{"compound": "Ti2V2C3N", "space_group": "R-3m", "method": "DFT (PBEsol)", "density of states within about 0.2 eV of the Fermi energy [states/eV per atom]": 0.440, "shear modulus (VRH average) [GPa]": 214.8, "Young's modulus E in the Hill approximation [GPa]": 522.2, "elastic tensor component C11 [GPa]": 583.5, "elastic tensor component C12 [GPa]": 145.5, "elastic tensor component C13 [GPa]": 186.1, "experiment": "Ti2V2C3N (alloy, Fm-3m): Young's modulus 450 GPa (sound velocity)"}
{"compound": "K2CuAuI6", "space_group": "I4/mmm", "method": "PET-MAD-S 1.6 (machine-learned potential)", "ΔH_f [eV per atom]": -0.9}
{"compound": "EuCo4Sb3", "space_group": "P4/mmm", "method": "DFT (PBEsol)", "remark": "without LO-TO splitting", "ω_max(Γ) [cm⁻¹]": 271}
{"compound": "MoAl4", "space_group": "I4/m", "method": "DFT (PBEsol)", "lowest optical-branch frequency at the BZ center (negative for an imaginary mode) [cm⁻¹]": 200.1}
{"compound": "NbW2S6", "space_group": "Cm", "method": "r²SCAN+rVV10", "density of states within about 0.2 eV of the Fermi energy [states/eV per atom]": 0.307}
{"compound": "CsHgScCl6", "space_group": "P312", "method": "PET-OMat-S (machine-learned potential)", "lowest optical-branch frequency at the BZ center (negative for an imaginary mode) [cm⁻¹]": 33.42}
{"compound": "Nb4Mo2C3", "space_group": "P3m1", "method": "PET-OMat-S (machine-learned potential)", "ΔH_f [eV per atom]": -0.4}
{"compound": "ordered InP0.5Sb0.5", "space_group": "P-4m2", "system": "at 6 GPa", "method": "DFT-LDA", "cell volume per atom [Å³/atom]": 22}
{"compound": "HfCo6Sn", "space_group": "P4/mmm", "method": "DFT (PBEsol)", "magnetic moment per atom [μB/atom]": 0.7}
{"compound": "In2Al3PAs4", "space_group": "Imm2", "system": "+3% biaxial strain in the (001) plane", "method": "DFT (PBEsol)", "lowest optical-branch frequency at the BZ center (negative for an imaginary mode) [cm⁻¹]": 50.46}
{"compound": "ZrTaTi2Si4", "space_group": "Pmmm", "method": "DFT (PBEsol)", "cell volume per atom [Å³/atom]": 15}
{"compound": "PdGe", "space_group": "Cmcm", "method": "vdW-DF3-opt2", "cell volume per atom [Å³/atom]": 17, "experiment": "PdGe (Pnma): volume 15.75 Å³/atom (diffraction)"}
{"compound": "TaMo2", "space_group": "P63/mmc", "method": "AM05", "density of states within about 0.4 eV of the Fermi energy [states/eV per atom]": 0.973}
{"compound": "layered LiNbO2", "system": "-1.2% uniaxial strain along [11-20]", "method": "HSE06 hybrid DFT", "cell volume per atom [Å³/atom]": 9, "experiment": "unstrained LiNbO2 (P63/mmc): volume 9.66 Å³/atom (diffraction)"}
{"compound": "Hf4NiAs", "space_group": "P4/mcc", "method": "SevenNet-0 (machine-learned potential)", "lowest optical-branch frequency at the BZ center (negative for an imaginary mode) [cm⁻¹]": 58.59}
{"compound": "Li2Bi2O2SSe", "space_group": "P4mm", "method": "rev-vdW-DF2", "calculated smallest direct gap [eV]": 1.470}